- SrIrO3 in R-3c, Ir-193 Mossbauer data: r²SCAN quadrupole splitting (Ir) 1.07 mm/s, field gradient Vzz (Ir) 6.93 ×10²¹ V/m², field gradient's asymmetry (Ir) 0.03
- Ca6Co(CN2)2N3 in P21212, at 300 K: r²SCAN median speed (heat carriers along the best direction) 2.1 km/s
- Sr11Au4In9 in Cmmm: r²SCAN field gradient Vzz (Au) 38.4 ×10²¹ V/m², field gradient's asymmetry (Au) 0.56, quadrupole coupling size (Au) 509 MHz, highest NQR line (Au) 267 MHz
- SrRu2IrGa4 in R-3m, Ir-193 Mossbauer data: r²SCAN quadrupole splitting (Ir) -0.77 mm/s, field gradient Vzz (Ir) -5.01 ×10²¹ V/m², field gradient's asymmetry (Ir) 0.00
- RbCuZrS3 in Cmcm, on the r2SCAN structure: G0W0 from r²SCAN, plus r²SCAN's shift by spin-orbit coupling computed band gap 1.72 eV [measured: band gap 1.44 eV (diffuse reflectance)]
- SrAuScTe3 in Cmcm: r²SCAN+rVV10 field gradient Vzz (Au) 6.64 ×10²¹ V/m², field gradient's asymmetry (Au) 0.54
- VPd3Pt4 in I4/mmm: r²SCAN with spin–orbit coupling magnetic anisotropy constant 1.19 MJ/m³, magnetic anisotropy energy 0.89 meV per magnetic atom
- FeCr2O4 in I41/amd: r²SCAN Curie Weiss temperature -323 K [measured: FeCr2O4 (spinel, Fd-3m): Curie-Weiss temperature -400 K]
- MnRh4Al3 in Pmmm: r²SCAN with spin–orbit coupling magnetic anisotropy constant 0.073 MJ/m³, magnetic anisotropy energy 0.049 meV per magnetic atom, magnetic anisotropy field 0.37 T, magnetic hardness parameter 0.61, bound on the energy product 50 kJ/m³
- Cu3TaTe4(110) on top of ZnCr2O4(110): r²SCAN+rVV10 work of separation 0.98 J/m², interface dipole 0.65 eV
- PdSO3 in P21/m, free holes: HSE06 with spin–orbit coupling Seebeck coefficient at 600 K (doping 1e+18 per cm³) 693 μV/K, Seebeck coefficient at 600 K (doping 1e+19 per cm³) 495 μV/K, Seebeck coefficient at 600 K (doping 1e+20 per cm³) 299 μV/K, Seebeck coefficient at 600 K (doping 1e+21 per cm³) 127 μV/K
- Rb6Cl5 in C2/m: r²SCAN+rVV10 hole mass (at 6° from the normal to the bc plane) 1.7 m_e, hole mass (at 6° from c) 3.8 m_e, hole mass (along b) 4.8 m_e